Calculated properties

* Sr2Ca2Fe4O11 (space group #5): r²SCAN+U density 4.81 g cm⁻³, formation energy ΔEcp relative to the most competing phases 57 meV/atom
* VCo (space group #123): DFT-PBE magnetization M 0.0 μB/atom
* TcCl4 (technetium tetrachloride) (space group #61): r²SCAN+rVV10 average volume per atom 24 Å3/atom; vs observed: volume 24.69 Å³/atom (diffraction)
* K2LiP (space group #194): hybrid DFT (HSE06) calculated Eg 1.4 eV
* KAuO2 (space group Pmmm): r²SCANh average volume per atom 16 Å3/atom; vs observed: volume 15.75 Å³/atom (diffraction)
* Tl5Lu3Y2O10 (space group #12): HSE06+D3 calculated direct gap Eg^dir 2.45 eV, calculated fundamental gap including spin–orbit effects 2.08 eV, density 9.57 g cm⁻³, formation energy ΔEcp relative to the most competing phases 85 meV/atom
* Li2CoCrO4 (space group R-3m): r²SCAN+U calculated Eg 2.8 eV
* Ca3Cu2Al7 (space group #166): DFT (r2SCAN) density 3.17 g cm⁻³, cohesive energy 3.62 eV per atom, density of states at the Fermi level 0.36 per eV per atom
* ZnTe (zinc telluride) (space group #15): DFT-PBE magnetization M 0.0 μB/atom
* CeNi4Al (space group #65): DFT (r2SCAN) highest magnetic moment on any atom 0.34 μB, magnetization 0.05 T, magnitude of the spin polarisation P at the Fermi energy 39 %, energetic preference for ferromagnetism over the lowest-lying alternative ordering 1 meV per magnetic atom
* TiCl3 (space group P-1), bands: r2scan: constrained RPA (on r²SCAN's bands without spin) on-site Coulomb repulsion U in the frontier d bands from constrained RPA 4.4 eV, intra-atomic exchange parameter J_cRPA for the frontier d states 0.42 eV, cRPA U/W ratio of the frontier d bands 5.55, ratio of the intersite electron-transfer energy cost to the hopping-induced orbital broadening 3.72
* FeCoP (space group #62): DFT (r2SCAN) ΔEf -0.4 eV per atom
* YRhPtSnSi (space group #129), pair: Pt Rh: PET-MAD scaled to r²SCAN, in a cluster expansion on structures that the potential relaxed and DFT didn't critical temperature for disordering from a machine-learned interatomic potential's cluster expansion, scaled to density functional theory 2611 K, degree of antisite disorder at T = 1000 K from an ML-potential cluster expansion rescaled to DFT 2.7 %, ordering energy from an MLIP-based cluster expansion, scaled to DFT 61 meV/atom
* Na2PuF6 (space group #143): DFT (r2SCAN) average volume per atom 12 Å3/atom
* KNaS (space group #70): HSEsol average volume per atom 28 Å3/atom
* Cs4Cr3Br2Cl10 (space group #8): DFT (r2SCAN) average volume per atom 29 Å3/atom